Simulation summary

According to SevenNet-l3i5 (machine-learned potential), In2MgGeO6 in R-3 has an E_f of -1.77 eV atom⁻¹. At the AM05 level, NaCl-type GaTe (remark: without LO-TO splitting) shows a highest-frequency Γ mode without LO–TO splitting of 85 cm^-1. When GaTe (monoclinic layered, C2/m) is measured, the highest zone-centre phonon is 283 cm⁻¹ (single crystal, 300 K, micro-Raman). According to r2SCAN, TaCrSrBaO6 in F-43m (at 4 GPa) (remark: not the ground state) has a minimum optical phonon frequency ω_min at the Γ point (imaginary modes negative) of 85.63 cm^-1. At the r2SCAN level, GaAl5P6 (gallium aluminum phosphide) in P-4m2 (at 4 GPa) (remark: without LO-TO splitting) shows a highest-frequency Γ mode without LO–TO splitting of 511 cm^-1. According to rSCAN, Sc7In intermetallic in Fm-3m has a cell volume per atom of 24.1 Å³ per atom. At the r2SCAN level, PtNiCuRu intermetallic in Pmmm shows a cell volume per atom of 12.8 Å³ per atom. At the r2SCAN level, KSrBiI6 (potassium strontium bismuth iodide) in P312 shows a cell volume per atom of 48.9 Å³ per atom. At the PBEsol level, Hf2TaAu intermetallic in P4/mmm shows a room-temperature resistivity of 27.6 uOhm cm. According to WC, BaMgO2 (barium magnesium oxide) in P3_121 has an E_f of -2.75 eV atom⁻¹. At the evGW0@PBEsol level, BiCa4Te2Br in I4/mmm shows a computed band gap of 2.28 eV. At the PBEsol level, Ag2GeS3 in Cc (+1% biaxial strain in the (010) plane) shows an E_strain of 1.123 meV/atom and a mean biaxial stress (tension positive) of 0.837 GPa. According to MACE-MPA-0 (machine-learned potential), Mg2ScTaO6 (magnesium scandium tantalum oxide) in R3 (+0.75% biaxial strain in the (0001) plane) has an E_strain of 1.272 meV/atom and a mean biaxial stress (tension positive) of 2.379 GPa. According to MS2, VNi in P4/mmm has an E_f of -0.20 eV atom⁻¹. According to r2SCAN, Cu4MnSe4 (copper manganese selenide) in I-42m (at 8 GPa) has a cell volume per atom of 17.7 Å³ per atom. At the r2SCAN level, Sc2HfO2 (scandium hafnium oxide) in Immm shows a cell volume per atom of 13.6 Å³ per atom. According to HSE06, Mg2NiAu3 intermetallic in R-3m has a D(E) averaged from about 0.2 eV below to about 0.2 eV above E_F of 0.308 states/eV per atom. According to rVV10, O1-NiO2 in P-3m1 (-1.6% uniaxial strain along [1-100]) (remark: doubtful: it relaxed to a cell whose proportions differ from the given one's by over 8%; without LO-TO splitting) has a highest-frequency Γ mode without LO–TO splitting of 619 cm^-1. According to PBEsol, 2H-ZnSe (+1% uniaxial strain along [11-20], other dimensions held) has a computed band gap of 1.23 eV. When unstrained ZnSe (wurtzite, P63mc) is measured, the band gap is 2.8 eV. According to r²SCAN+SOC, MoSiC2 in R3m has a computed band gap of 0.00 eV. According to r2SCAN, LaTiAu2Ga intermetallic in I-4m2 has a density ρ of 10.13 g/cm^3, a mean distance to the closest neighbouring atom of 2.786 Å, a cell length a of 4.187 Å, a c of 12.17 Å and a ⟨d_NN⟩ (Au site, 5-fold coordination) of 2.689 Å. According to r2SCAN, B4AsP3 in P-43m has an E_f of -0.38 eV atom⁻¹. According to PBEsol+DMFT, BiFeO3 (bismuth iron oxide) in R-3c has a largest local d moment surviving at long times in the paramagnet of 4.668 μB and a max. d-shell μ_inst of 4.698 μB. At the rVV10 level, NiSe (nickel selenide) in R-3m shows a D(E) averaged from about 0.2 eV below to about 0.2 eV above E_F of 0.822 states/eV per atom and an average band velocity magnitude at E_F of 3.801 10⁵ m/s. At the PBEsol level, Mg2SeTe in I-42d (+2.4% biaxial strain in the (001) plane) (remark: without LO-TO splitting) shows a highest-frequency Γ mode without LO–TO splitting of 288 cm^-1. At the r2SCAN level, HfZr2Ru3 intermetallic in P4/mmm (-3% uniaxial strain along [001]) shows a D(E) averaged from about 0.2 eV below to about 0.2 eV above E_F of 0.262 states/eV per atom, an E_strain of 17.33 meV/atom and an applied uniaxial stress (σ > 0 for tension) of -10.71 GPa. According to PBEsol, Nb2Mo3Si (niobium molybdenum silicide) in Cmmm has a cell volume per atom of 15.5 Å³ per atom. According to HSE06, Sc2IrAg intermetallic in Immm has a D(E) averaged from about 0.4 eV below to about 0.4 eV above E_F of 0.466 states/eV per atom. At the LDA level, Bi3SbSe2Te4 in R3m (-0.75% uniaxial strain along [1-100]) shows a computed minimum vertical band gap of 0.434 eV. At the vdW-DF-cx level, CsCl-type AlRh (+2% uniaxial strain along [110]) shows a D(E) averaged from about 0.2 eV below to about 0.2 eV above E_F of 0.345 states/eV per atom, an average band velocity magnitude at E_F of 4.937 10⁵ m/s, an E_strain of 4.224 meV/atom and an applied uniaxial stress (σ > 0 for tension) of 5.263 GPa. At the PBEsol level, YAu2Mg2 intermetallic in I4/mmm (remark: without LO-TO splitting) shows a highest-frequency Γ mode without LO–TO splitting of 334 cm^-1. According to HSE06, AgSn4 in Ccce has a cell volume per atom of 25.6 Å³ per atom. At the WC level, KMg4Sb3 (potassium magnesium antimonide) in R-3m shows a C13 of 13.38 GPa, a C33 of 40.88 GPa, a C44 of 18.99 GPa, a Poisson's ratio (Voigt–Reuss–Hill average) of 0.233, a longitudinal wave velocity of the polycrystalline aggregate of 4.000 km/s and a v_t (polycrystal) of 2.359 km/s.